Calculated properties

## ordered CdS₀.₅Se₀.₅ (Cm, monoclinic), +4.5% shear strain between [100] and [010]
HSE06@PBE results
calculated direct gap Eg,dir: 1.533 eV

## HfSiC₂ (P6₃mc, hexagonal)
PET-OMat-S (machine-learned potential) results
bulk modulus K: 157 GPa

## Co₆Pd (C2/m, monoclinic), +2.4% biaxial strain in the (001) plane
PBEsol results
volume per atom: 11 Å³ per atom

## SnSi₅C₆ (Cm, monoclinic), -0.75% uniaxial strain along [001]
PBE results
electron band mass: 0.41 m₀

## cubic perovskite SrZrO₃
LDA results
volume per atom: 14 Å³ per atom
experimental value: SrZrO3 (Pnma): volume 13.79 Å³/atom (diffraction)

## Mn₂PtPd₅ (P4/mmm, tetragonal), -0.8% biaxial strain in the (110) plane
PBEsol results
near-Fermi-level density of states (DOS, window half-width ≈ 0.2 eV): 1.067 states/eV per atom
spin polarisation in the vicinity of the Fermi level: 10.45 %
maximum atom-resolved spin moment: 3.794 μB
E(ε) − E(0): 1.947 meV per atom
average in-plane normal stress (+ tensile, − compressive): -2.681 GPa

## PbCdSSe (Pmm2, orthorhombic)
PET-OMat-S (machine-learned potential) results
ΔEf: -0.5 eV atom⁻¹

## Cu₃Ag₃Sn₂ (P4mm, tetragonal), at 2.5 GPa
PBE results
cell length a: 3.311 Å
cell parameter along the c axis: 12.34 Å
crystallographic density Dx: 9.226 g/cm3
average distance from each atom to its closest neighbor: 2.756 Å
minimum distance from Cu to its nearest neighbors: 2.706 Å
distance from copper to the furthest atom in its first coordination sphere: 3.311 Å